First-principles data

| Crystal | Symmetry | System | Theory | Remark | Result | experimental value |
|---|---|---|---|---|---|---|
| Ti₆NiC₄ | Cmcm, #63 | - | DFT (r2SCAN) | - | volume 12 Å³ per atom | - |
| Hf₂Pd₂In | P4/mbm, #127 | - | DFT (r2SCAN) | - | volume 19 Å³ per atom | - |
| Hg₂Mo₂O₇ | P1̄, #2 | - | DFT (r2SCAN) | - | calculated band gap 2.4 eV | - |
| Pd₂AgH₂ | I4/mmm, #139 | - | DFT (r2SCAN) | - | net magnetic moment 0.0 μB per atom | - |
| Al₄(P₂S₆)₃(001) surface | C2, #5 | - | r2SCAN+rVV10 | - | surface energy 0.1 J/m² | - |
| Ti₂GaN | P6₃/mmc, #194 | - | DFT (r2SCAN) | - | formation energy -1.3 eV per atom | - |
| Bi₂TeO₆(131) surface | Cmce, #64 | - | HSE06, as a correction to r2SCAN+rVV10 | about 1.8 eV less on a face of like energy; the crystal distorts in a learned potential | ionisation energy by HSE06 7.48 eV; electron affinity by HSE06 at the most stable face 4.43 eV | - |
| ZrSnS₃ | Pnma, #62 | - | the study of doping limits (r2SCAN, against HSE06's band edges) | - | n-type doping limit below the conduction-band bottom -0.11 eV; p-type doping limit above the valence-band top 0.21 eV; lower doping limit -0.11 eV | - |
| CaMg₄Au₂ | P4₂/mnm, #136 | Heᵢ center | DFT (r2SCAN) | - | binding energy of one added He atom -1.20 eV; volume that one added He atom takes up 6.7 Å³; change of the cell's net moment with one He atom added 0.00 μB | - |
| La2PI2 | P-3m1 | - | r2SCAN+D4 | - | bulk modulus 24 GPa | - |
| In₃GaSb₄ | P4̄3m, #215 | - | hybrid DFT (HSE06) | without spin-orbit coupling | calculated band gap 0.3 eV | - |
| silver thioarsenate | Pmn2₁, #31 | Hᵢ center | the study of a defect (r2SCAN, against HSE06's band edges) | - | defect's formation energy in mid-gap, under the growth that favours it 1.03 eV | - |
| HfNi6Si4 | R-3m | (11-20) surface | DFT (r2SCAN) | - | work function 4.5 eV | - |
| KTP-type silver titanyl phosphate(201) surface | - | - | DFT (r2SCAN) | may be polar | surface energy 0.7 J/m² | - |
| La₂AgCuW₄O₁₆ | P1, #1 | - | hybrid DFT (HSE06) | - | net magnetic moment 0.0 μB per atom | - |
| Zn17RhW18N36 | C2/m | (111) surface | DFT (r2SCAN) | perhaps lowered by a distortion | surface energy 2.1 J/m² | - |
| BaNi₂Sb₂ | C2/m, #12 | - | DFT (r2SCAN) | - | volume 23 Å³ per atom | - |
| tristrontium aluminate | I4/mmm, #139 | - | r2SCAN+rVV10 | - | bulk modulus 138 GPa | - |
| nickel germanide | P4/nmm, #129 | - | DFT (PBEsol) | - | volume 13 Å³ per atom | NiGe (Pnma): volume 13.40 Å³/atom (diffraction) |
| chromium dioxide | Pnma, #62 | - | r2SCANh | - | calculated band gap 0.6 eV | - |
| NaCa₇(O₂)₈ | P1, #1 | - | r2SCAN0 | - | density 3.13 g/cm³; energy above competing phases 49 meV/atom | - |
| Ni₅InAl₄(110) surface | P4/mmm, #123 | - | DFT (r2SCAN) | on (110), next to Ni | barrier to splitting adsorbed H2 in r2SCAN 0.14 eV; energy of H2's fragments side by side in r2SCAN -0.16 eV | - |
| In₂SnO₅ | Cmc2₁, #36 | - | the study of doping limits (r2SCAN, against HSE06's band edges) | - | p-type doping limit above the valence-band top 1.96 eV; n-type doping limit below the conduction-band bottom -0.87 eV | - |
| NbCuSi | Pnma | - | DFT (r2SCAN) | - | calculated band gap 0.0 eV | - |